{"formula": "Hg2AsF", "sg": "P-6m2, #187", "xc": "LAK", "electronic DOS in a window of about ±0.2 eV centered on the Fermi energy [states/eV per atom]": 0.256, "mean magnitude of the group velocity on the Fermi surface [10⁵ m/s]": 6.323}
{"formula": "ordered W0.5Mo0.5SSe", "sg": "Pm, #6", "xc": "DFT (LDA)", "remark": "doubtful", "electron effective mass m* [m0]": 0.53}
{"formula": "Pb2SSe", "sg": "C2/m", "xc": "DFT-r2SCAN", "shear modulus (VRH average) [GPa]": 30.44, "modulus of elasticity (Hill average) [GPa]": 76.97, "VRH Poisson's ratio": 0.264, "polycrystalline P-wave velocity [km/s]": 3.496, "shear sound speed (polycrystalline) [km/s]": 1.978}
{"formula": "NdNi5Hg", "sg": "Pnma, #62", "xc": "DFT-PBE", "enthalpy of formation [eV atom⁻¹]": -0.19}
{"formula": "cubic rubidium calcium trichloride", "xc": "DFT-PBE", "incompressibility [GPa]": 24}
{"formula": "Pb3Ti2SnO9", "sg": "P4mm", "case": "-2% biaxial strain in the (100) plane", "xc": "DFT-PBEsol", "unit-cell parameter c [angstrom]": 12.18, "mass per unit volume [g/cm3]": 8.626, "mean nearest-neighbour (NN) spacing [angstrom]": 2.047, "d_min(Pb–first shell) [angstrom]": 2.506, "maximum first-shell bond length around lead [angstrom]": 3.070, "relative change in the (100) interplanar spacing [%]": 1.661}
{"formula": "In4NPSb2", "sg": "R3m, #160", "case": "under 1 GPa", "xc": "DFT-PBE", "electronic DOS in a window of about ±0.2 eV centered on the Fermi energy [states/eV per atom]": 0.177}
{"formula": "MgCdZnO3", "sg": "P3m1, #156", "xc": "DFT-PBEsol", "incompressibility [GPa]": 118}
{"formula": "zincblende zinc monosulfide", "case": "biaxially strained by +0.5% in the (111) plane", "xc": "DFT-PBE", "theoretical energy gap [eV]": 2.18, "experimental value": "unstrained ZnS (β, F-43m): band gap 3.6 eV (0 K)"}
{"formula": "TiRh", "sg": "Pm-3m, #221", "case": "at the lattice parameters of FeRh", "xc": "DFT-PBE", "remark": "without LO-TO splitting", "top zone-centre optical mode [cm⁻¹]": 234}
{"formula": "LiFeAsO4", "sg": "Pnma", "case": "on the lattice of LiFePO4", "xc": "DFT-PBEsol", "mean nearest-neighbour (NN) spacing [angstrom]": 1.796, "average As-site bond length (4 nearest neighbors) [angstrom]": 1.721}
{"formula": "Y2Zn17", "sg": "R-3m", "case": "-1.2% uniaxial strain along [0001]", "xc": "DFT-PBEsol", "cell parameter a [angstrom]": 8.833, "unit-cell parameter c [angstrom]": 12.73, "mass per unit volume [g/cm3]": 7.469, "mean nearest-neighbour (NN) spacing [angstrom]": 2.567, "d_min(Y–first shell) [angstrom]": 3.010, "maximum first-shell bond length around yttrium [angstrom]": 3.359, "experimental value": "unstrained Y2Zn17 (R-3m): a = 8.971, c = 13.139 Å (single crystal, single-crystal diffraction)"}
{"formula": "WTiO4", "sg": "Cmmm, #65", "xc": "MACE-MPA-0 (machine-learned potential)", "remark": "doubtful: it relaxed to a cell whose proportions differ from the given one's by over 8%", "lowest optical phonon frequency at Γ (imaginary shown as negative) [cm⁻¹]": -140.4}
{"formula": "MgTeO", "sg": "R3, #146", "xc": "DFT-PBE", "harmonic mean of the directional hole effective masses [m0]": 0.596}
{"formula": "LiNbO3 (lithium metaniobate)", "sg": "P21/c, #14", "xc": "r²SCANh", "theoretical direct band gap [eV]": 4.719, "experimental value": "LiNbO3 (R3c): smallest direct gap 3.8 eV (single crystal, optical absorption)"}
{"formula": "Hf4C3N", "sg": "R-3m", "xc": "SevenNet-l3i5 (machine-learned potential)", "volume per atom [Å^3/atom]": 12.4}
{"formula": "ordered Ga0.2Al0.8Sb", "sg": "Cm, #8", "xc": "DFT (LDA)", "remark": "doubtful: it includes the strain energy of another functional's geometry", "enthalpy of formation [eV atom⁻¹]": -0.17}
{"formula": "WPCl", "sg": "P-6m2, #187", "case": "under 2 GPa", "xc": "PBE+D3(BJ)", "volume per atom [Å^3/atom]": 16.4}
{"formula": "HgIn2Te4", "sg": "Aem2, #39", "xc": "revTPSS", "remark": "doubtful: it includes the strain energy of another functional's geometry", "energy relative to the I-4 ordering [meV/atom]": 8.534}
{"formula": "mu-Nb7Co6", "case": "-1% uniaxial strain parallel to [0001]", "xc": "DFT-PBEsol", "volume per atom [Å^3/atom]": 13.7}
{"formula": "CaSn2ZnSe4", "sg": "P4mm", "case": "at 2 GPa", "xc": "rVV10", "volume per atom [Å^3/atom]": 25.6}
{"formula": "CoNiSi4", "sg": "R-3m, #166", "case": "-2% uniaxial strain parallel to [11-20]", "xc": "MACE-MPA-0 (machine-learned potential)", "energy difference ΔE with respect to the unstrained lattice [meV/atom]": 2.991, "uniaxial normal stress (compression negative) [GPa]": -3.555}
{"formula": "BaPbZr2O6", "sg": "P4/mmm, #123", "case": "biaxially strained by +0.5% in the (001) plane", "xc": "HSE06@PBE", "theoretical energy gap [eV]": 4.65}
{"formula": "Ga4C", "sg": "Pm-3m, #221", "xc": "MACE-MPA-0 (machine-learned potential)", "enthalpy of formation [eV atom⁻¹]": 0.58}